compound	space group	functional	remark	result	measured
KPa2S5	Immm, orthorhombic	r2SCAN+rVV10	-	abs(m_spin) on Pa (SOC) 0.40 Bohr magnetons; total spin magnetic moment with spin-orbit coupling 0.91 μB per formula unit	-
K6SrI8	Fm-3m	r2SCAN+rVV10	-	conduction-band effective mass 0.35 m0	-
Li4FeSbPo2O12	P1, triclinic	r2SCAN shifted to the HSE06 gap	-	refractive index at 589 nm in a direction 29° from the a axis 3.18; refractive index n for 589 nm light polarised at 26° to the c axis 3.19; index of refraction at 589 nm along a principal axis tilted 32° from b 3.71	-
CsMnInBr4	P21/m, monoclinic	r2SCAN+U+rVV10	-	spacing between the uppermost valence band and the next one of like spin 0.04 eV	-
layered perovskite rubidium lanthanum tantalate	-	GW (G₀W₀@r2SCAN)	-	theoretical direct gap E_g^dir 4.67 eV; renormalisation factor Z at the valence-band maximum 0.77; quasiparticle renormalization factor Z at the CBM 0.82; theoretical fundamental gap including spin–orbit effects 4.39 eV; theoretical minimum vertical band gap in the presence of SOC 4.61 eV	optical gap = 3.88 eV (roughly, at an unstated temperature, from a Tauc plot, on a powder)
Sc2Pd2Bi	P4/mbm	r2SCAN	metallic, and in good metals electrons carry most of the heat	B/G ratio 3.07; longitudinal sound velocity v_L 4.11 km s⁻¹; shear wave velocity 1.96 km s⁻¹; average sound velocity 2.20 km s⁻¹; θ_Debye 242 K; κ_min 0.61 W/m·K	-
CuAu7	Fm-3m, cubic	r2SCAN	-	interband ε_2 at 0.5 eV 16; interband ε_2 at 0.75 eV 4.5; interband ε_2 at 1 eV 1.9; interband ε_2 at 1.25 eV 0.88; interband ε_2 at 1.5 eV 0.49; interband ε_2 at 2 eV 2.7	-
C26H28O2S4	P-1	r2SCAN+rVV10	-	conduction-band effective mass 1.20 m0	-
Ni4Rh5	I4/mmm, tetragonal	r2SCAN	-	DOS at the Fermi level 1.00 per eV per atom	-
TlAg2MnCl6	P1, triclinic	r2SCAN+U+rVV10	-	magnetic moment at the Mn site 4.46 Bohr magnetons	-
Li2Fe2Cl7	C2/m, monoclinic	r2SCAN+U+rVV10	-	magnetization M 0.00 Bohr magnetons per atom	-
MnHfBr6	P-31c, trigonal	r2SCAN+U+rVV10	-	manganese 3d occupation number per atom 5.2; centroid of the occupied Mn 3d PDOS (E_VBM = 0) -3.05 eV; hafnium 5d occupation number per atom 2.5; bromine 4p occupation number per atom 5.4; centroid of the occupied Br 4p PDOS (E_VBM = 0) -1.95 eV	-
Li4Ge9O20	C2	r2SCAN	-	mean Bader atomic volume of lithium 3.5 Å3; mean Bader atomic volume of germanium 7.0 Å3; mean Bader atomic volume of oxygen 14.6 Å3	-
Rb2TlAgCl6	P21/c, monoclinic	r2SCAN+rVV10	-	ΔH_f -1.50 eV/atom	-
ScPt2Si2	P4/nmm, tetragonal	r2SCAN	-	DOS at the Fermi level 0.51 per eV per atom	-
BiSe2	C2/m	r2SCAN+rVV10	-	modulus of rigidity 15.2 GPa; E 39.2 GPa; lateral contraction ratio ν 0.29; ρ_calc 7.29 g cm⁻³; modulus of hydrostatic compression 28.8 GPa; universal anisotropic index 2.4	-